Simulation summary

In experiments on AlH3 (R-3c), the optical gap is 3.72 eV (powder, UV-vis diffuse reflectance absorption edge). Within revPBE, alane [R3̄c] is found to have a theoretical bandgap energy of 1.72 eV.
In experiments on Hf3N4 (I-43d), a = 6.701 Å (diffraction). Within r²SCAN+D4, cubic Hf3N4 [I-43d] is found to have a unit cell dimension a of 6.692 angstrom.
Within r²SCANh, K3B6O10Cl [R3m] (on the r2SCAN structure) is found to have a theoretical bandgap energy of 6.86 eV.
In experiments on TiAl (tetragonal P4/mmm), a = 2.831, c = 4.067 Å (phase in multiphase Ta-doped Ti-Al alloy, XRD Rietveld refinement). γ-titanium aluminide [P4/mmm] was studied in optB86b-vdW, where its unit cell dimension a equals 2.806 angstrom and its lattice parameter c equals 4.061 angstrom.
Na₃Li(SO₄)₂·6H₂O [R3c] was studied in vdW-DF3-opt2, where its K0 equals 34 GPa.
Within GGA-PBEsol, calcite-type VBO3 [R-3c] is found to have a spin moment of vanadium of 1.55 Bohr magnetons.
NaBaP₃O₉ [P2₁2₁2₁] was studied in BLYP, where its E_f equals -2.44 eV atom⁻¹.
In experiments on EuTe (Fm-3m), the Debye temperature is 140 K (calorimetric, specific heat). rock-salt europium telluride [Fm3̄m] was studied in r²SCAN+D4, where its longitudinal sound velocity equals 3.26 km/s, its transverse acoustic velocity equals 1.98 km/s and its T_Debye equals 194 K.
In experiments on P4O10 (R3c), the cohesive energy is 4.9512 eV per atom (hexagonal, 0 K). hexagonal tetraphosphorus decaoxide (geometry: r2SCAN) was studied in AFQMC, where its atomization energy per atom equals 5.02 eV atom⁻¹.
When CaMg(CO3)2 (R-3) is measured, the formation enthalpy is -2326.3 kJ/mol, or -2.411 eV/atom (298.15 K). dolomite calcium magnesium carbonate [R3̄] was studied in optB86b-vdW, where its E_f equals -2.31 eV atom⁻¹.
Ba₂SmInSe₅ [Cmc2₁] (after r2SCAN+rVV10 structural relaxation) was studied in mBJ (remark: 4f levels left out), where its theoretical minimum direct band gap equals 1.87 eV.
Experiment gives ScIr2 (Fd-3m) a = 7.348 Å (C15). C15 ScIr₂ was studied in GGA-PBE, where its unit cell dimension a equals 7.403 angstrom.
Within r²SCAN, calcium metavanadate [C2/m] (after r2SCAN+rVV10 structural relaxation) (remark: of the electrons alone, at long wavelengths) is found to have a refr. index of 1.98 and an optical birefringence of 0.243.
In experiments on BeS (F-43m), the band gap is 5.5 eV. zinc-blende beryllium sulfide [F4̄3m] (geometry: r2SCAN) was studied in r²SCAN0, where its theoretical bandgap energy equals 5.06 eV.
As measured, TiTe2 (P-3m1) has a band gap of 0 eV (metallic, no gap). 1T-TiTe2 [P-3m1] was studied in PBE+D3, where its theoretical bandgap energy equals 0.00 eV.
3R-cuprous aluminate was studied in r²SCAN (remark: of the electrons alone, at long wavelengths), where its optical birefringence equals 0.350.